Simulation summary

## PdSe2 [P21/c], +2% biaxial strain in the (001) plane
rVV10 results
average volume per atom: 23.1 Å³/atom
experiment: unstrained PdSe2 (Pbca): volume 21.20 Å³/atom (diffraction)

## Zr2InN [R3m]
r2SCAN results
bulk resistivity at room temperature: 31.8 uOhm cm

## intermetallic SrCu2Al9 [P6/mmm]
PBEsol results
lowest Γ-point phonon frequency excluding acoustic modes (imaginary reported as negative): -71.84 1/cm

## scandium tin arsenide (Sc2SnAs) [R-3m]
r2SCAN results
mass per unit volume: 5.179 g/cm3
average nearest-neighbor distance: 2.770 angstrom
lattice constant a: 3.785 angstrom
unit-cell parameter c: 21.99 angstrom
average of the 6 shortest interatomic distances from the As site: 2.680 angstrom

## NaSbOCl4 [C2/m]
BEEF-vdW results
remark: without LO-TO splitting
highest phonon wavenumber at q = 0 (without LO–TO splitting): 735 1/cm

## Sc4PAsBiSb [P2/m]
vdW-DF-cx results
density of states N(E) averaged over approximately EF ± 0.4 eV: 0.303 states/eV per atom

## CaTiAu2Ge [I-4m2]
optPBE-vdW results
density of states N(E) averaged over approximately EF ± 0.2 eV: 0.624 states/eV per atom

## CaCu2Si [R-3m]
PBEsol results
bulk resistivity at room temperature: 14.8 uOhm cm